{"compound": "scandium aluminate perovskite", "space_group": "Pnma", "method": "LDA", "theoretical widest gap in the density of states around EF [eV]": 4.538, "theoretical occupied-unoccupied gap [eV]": 4.538}
{"compound": "normal spinel magnesium aluminate", "system": "Cu at the Mg position, sublattice concentration 1/8", "method": "HSE06", "remark": "doubtful", "theoretical widest gap in the density of states around EF [eV]": 3.293}
{"compound": "Cd3HgZn3S7", "space_group": "R3m", "system": "neutral S vacancy (site 3 of 7), 42-atom cell", "method": "r²SCAN+D3(BJ)-ATM", "theoretical widest gap in the density of states around EF [eV]": 1.008, "theoretical occupied-unoccupied gap [eV]": 1.008}
{"compound": "orthorhombic ZnSiN2", "space_group": "Pna21", "method": "HSEsol", "theoretical widest gap in the density of states around EF [eV]": 4.830, "theoretical occupied-unoccupied gap [eV]": 4.830}
{"compound": "beta-magnesium molybdate", "system": "Ni at the Mo position (site 2 of 2), sublattice concentration 1/4", "method": "HSE06", "theoretical widest gap in the density of states around EF [eV]": 2.550, "theoretical occupied-unoccupied gap [eV]": 2.550, "net spin magnetisation per cell [μ_B]": 4, "max. atomic spin moment ms [μ_B]": 0.988, "experiment": "undoped MgMoO4 (C2/m): band gap = 4.97 eV (single crystal, optical absorption edge)"}
{"compound": "In4GaAlAs6", "space_group": "Pm", "system": "neutral H interstitial, 24-atom cell", "method": "r²SCAN+D4", "theoretical widest gap in the density of states around EF [eV]": 0.259, "theoretical occupied-unoccupied gap [eV]": 0.000}
{"compound": "Cd4ZnS5", "space_group": "I-4", "system": "N substituting for S (next to 4 Cd), 6.67% N", "method": "HSE06", "theoretical widest gap in the density of states around EF [eV]": 2.010, "theoretical occupied-unoccupied gap [eV]": 0.000}
{"compound": "reidite (zirconium silicate)", "space_group": "I4₁/a", "system": "Sn at the Si position, sublattice concentration 1/4", "method": "MS-PBEl", "theoretical widest gap in the density of states around EF [eV]": 4.326, "theoretical occupied-unoccupied gap [eV]": 4.326, "experiment": "undoped ZrSiO4 (I41/amd): band gap = 7.1 eV (estimate from synchrotron-excited luminescence spectra)"}